Simulation summary

trigonal Ti3Nb3Al2C4 (P3m1, #156) ((0001) biaxial strain, ε = +1.5%) was studied in DFT-PBEsol, where its volume equals 13.0 Å³ per atom.

Experiment gives VN (Fm-3m) a volume of 8.79 Å³/atom (diffraction). rock salt VN was studied in GFN1-xTB (tight binding), where its volume equals 8.3 Å³ per atom.

Experimentally, Sr2Fe2OS2F2 (I4/mmm) has a volume of 16.32 Å³/atom (293 K, diffraction). Within DFT-PBE, Sr2Fe2OS2F2 (I4/mmm) is found to have a volume of 16.5 Å³ per atom.

Measurements on unstrained RuTe2 (Pnnm) find a volume of 22.66 Å³/atom (diffraction). Within DFT-PBE, orthorhombic RuTe2 (+3.6% axial strain in the [100] direction) is found to have a volume of 24.1 Å³ per atom.

Within DFT-PBE, hexagonal K5AgS3 (P-62m, #189) ((0001) biaxial strain, ε = +1.5%) is found to have a volume of 34.5 Å³ per atom.

AsFe2SbO6 (R3m) was studied in MACE-MPA-0 (machine-learned potential) (remark: not the ground state), where its volume equals 14.1 Å³ per atom.

In the lab, KF (Fm-3m) shows a volume of 19.11 Å³/atom (diffraction). rock salt KF was studied in r²SCAN+D3(BJ), where its volume equals 18.5 Å³ per atom.

tetragonal ScGaAlN3 (I4mm, #107) was studied in DFT-PBE, where its volume equals 10.0 Å³ per atom.

Experimentally, TiO2 (P42/mnm) has a volume of 10.39 Å³/atom (diffraction). tetragonal TiO2 (P4_2/nmc, #137) was studied in MACE-MPA-0 (machine-learned potential), where its volume equals 10.5 Å³ per atom.

Within PET-OMat-S (machine-learned potential), Mg3Zn2S5 (Immm) (-1% uniaxial strain along [010]) is found to have a volume of 17.3 Å³ per atom.

tetragonal Co2HfSi2 (I4/mmm, #139) (at 8 gigapascals) was studied in DFT-PBEsol, where its volume equals 12.5 Å³ per atom.

Within DFT-PBE, tetragonal RuPdGe (P4/nmm, #129) is found to have a volume of 15.6 Å³ per atom.

Within DFT-PBE, cubic Sm6Ni16P7 (Fm-3m, #225) is found to have a volume of 14.0 Å³ per atom.

Fe2Ru3Ni3 (Pmmm) (+1.2% uniaxial strain along [010]) was studied in PET-OMat-S (machine-learned potential), where its volume equals 12.2 Å³ per atom.

Within DFT-r2SCAN, cubic Li2CuSb (F-43m, #216) is found to have a volume of 15.6 Å³ per atom.

Within PBE+U, La2CdMnO6 (R-3) is found to have a volume of 13.4 Å³ per atom.